First-principles data

RPA@r²SCAN run on GeS₄Si (space group I4̄), 1/1 SL finished: ΔHf = -0.69 eV/atom
TM run on Sc6SiGeS4 (space group Pmmm), 1 + 1 superlattice (remark: doubtful: it includes the strain energy of another functional's geometry) finished: ΔHf = -1.64 eV/atom
TM run on Ti6ZnSn (space group P4/mmm), 1 + 1 superlattice (remark: doubtful: it includes the strain energy of another functional's geometry) finished: ΔHf = -0.24 eV/atom
GGA-PBEsol run on CSnV₂ MAX phase finished: ΔHf = -0.44 eV/atom
HSE run on NiPtSc₃Ti (space group Pmma), 2/2 SL finished: ΔHf = -0.58 eV/atom
SCAN run on CInV₂ (space group P6₃/mmc) (remark: doubtful: it includes the strain energy of another functional's geometry) finished: ΔHf = -0.45 eV/atom
GGA-PBEsol run on Ba₂CuPt (space group R3m) finished: ΔHf = -0.42 eV/atom
MACE-MPA-0 (machine-learned potential) run on Mg2PdCu3 (space group R-3m) finished: ΔHf = -0.28 eV/atom
HSE run on Au₂Cl₈CsK (space group P1̄), 2/2 SL finished: ΔHf = -1.00 eV/atom
r²SCAN run on PdSn₄ (space group Ccce) finished: ΔHf = -0.15 eV/atom; vs experiment: formation enthalpy -135 kJ/mol
SevenNet-0 (machine-learned potential) run on Ta4VWMn2 (space group P4/mmm), 1 + 1 superlattice finished: ΔHf = -0.18 eV/atom
LDA run on CaPbSr (space group Pnma) (remark: doubtful: it includes the strain energy of another functional's geometry) finished: ΔHf = -0.72 eV/atom